monoclinic Zn<sub>15</sub>MoO<sub>16</sub> (Cm) by r2SCAN meta-GGA => volume per atom 12 Å³ per atom
triclinic Li<sub>4</sub>Ni<sub>3</sub>Ti<sub>3</sub>Sb<sub>2</sub>O<sub>16</sub> (P1) by r²SCAN+U => volume per atom 11 Å³ per atom
monoclinic Sn<sub>3</sub>GeO<sub>5</sub> (Cc), no spin by r²SCANh => volume per atom 17 Å³ per atom
orthorhombic Y<sub>3</sub>Mg<sub>2</sub>Ru (Cmmm) by r2SCAN meta-GGA => volume per atom 25 Å³ per atom
orthorhombic Sr<sub>3</sub>Ni<sub>2</sub>In<sub>3</sub> (Cmcm) by r2SCAN meta-GGA => volume per atom 27 Å³ per atom
spinel zinc gallate, no spin by r²SCAN+U+rVV10 => volume per atom 10 Å³ per atom
trigonal CaSb<sub>4</sub>Te<sub>7</sub> (P-3m1) by HSE06+D3 => volume per atom 31 Å³ per atom
ε-cobalt (P4<sub>1</sub>32) by r2SCAN meta-GGA => volume per atom 11 Å³ per atom; vs observed: Co (Fm-3m): volume 11.13 Å³/atom (diffraction)
NaAg7Ta4Nb4O24 (I4mm) by HSE06 hybrid DFT => volume per atom 12 Å³ per atom
tetragonal TaPd<sub>6</sub>In (P4/mmm) by r2SCAN meta-GGA => volume per atom 16 Å³ per atom
rhombohedral GaVF<sub>6</sub> (R-3) by HSEsol => volume per atom 12 Å³ per atom
tetragonal Sc<sub>2</sub>Zr<sub>3</sub>Ge<sub>4</sub> (P4<sub>1</sub>2<sub>1</sub>2) by r2SCAN meta-GGA => volume per atom 20 Å³ per atom
rhombohedral Hf<sub>2</sub>ZrN<sub>2</sub> (R-3m) by r2SCAN meta-GGA => volume per atom 14 Å³ per atom
Y3Ni5Al19 (Cmcm) by r2SCAN meta-GGA => volume per atom 16 Å³ per atom
tetragonal Sc<sub>2</sub>S (P4/nmm) by r2SCAN meta-GGA => volume per atom 21 Å³ per atom
SrNi10P6 (Pnma) by r2SCAN meta-GGA => volume per atom 13 Å³ per atom; vs observed: volume 13.30 Å³/atom (diffraction)
PbPr₂I₂ (R-3m) by r²SCAN+rVV10 => volume per atom 39 Å³ per atom
hexagonal Hf<sub>3</sub>N<sub>2</sub> (P6<sub>3</sub>mc) by r²SCAN+rVV10 => volume per atom 14 Å³ per atom
TmHfN2 (P4/mmm) by r2SCAN meta-GGA => volume per atom 12 Å³ per atom
orthorhombic Ba<sub>3</sub>Pd<sub>6</sub>In<sub>5</sub> (Pmmn) by r2SCAN meta-GGA => volume per atom 26 Å³ per atom
Y3Mg2CrS8 (R-3m) by r2SCAN meta-GGA => volume per atom 23 Å³ per atom
triclinic Zn<sub>8</sub>RuTa<sub>7</sub>O<sub>28</sub> (P1) by r2SCAN meta-GGA => volume per atom 12 Å³ per atom
tetragonal MgZrBi (P4/nmm) by r2SCAN meta-GGA => volume per atom 24 Å³ per atom
MnPd5S (P4/mmm) by r²SCAN+rVV10 => volume per atom 15 Å³ per atom